Calculated properties

Crystal, Symmetry, Functional, Bulk modulus [GPa], measured
Nb8 Ni2 Pd1 Sb4, "I-42m, tetragonal", DFT-r2SCAN, 163, -
Ba1 Cd1 Sn3, "I4mm, tetragonal", DFT-r2SCAN, 43, -
As1 S1 Zr1, "P4/nmm, tetragonal", r²SCAN+rVV10, 124, -
LuPtGa5, P4/mmm, DFT-r2SCAN, 97, -
rock-salt thorium monoarsenide, -, DFT (LDA), 114, bulk modulus = 118 GPa (high-pressure X-ray diffraction)
Ca2Pd2Sb, C2/c, DFT-r2SCAN, 70, -
MnFeCo6, Amm2, DFT-r2SCAN, 191, -
Ag1 Ga2 P1 Se2, "I-4m2, tetragonal", r²SCAN+rVV10, 69, -
Ag2 Cd1 S1 Se3 Sn1, "Cm, monoclinic", r²SCAN+rVV10, 53, -
B6 Co12 Y1, "R-3m, rhombohedral", DFT-r2SCAN, 215, -
UN2, Fm-3m, r²SCAN+rVV10, 276, -
N8 Nb1 Zr7, "Fm-3m, cubic", DFT-r2SCAN, 269, -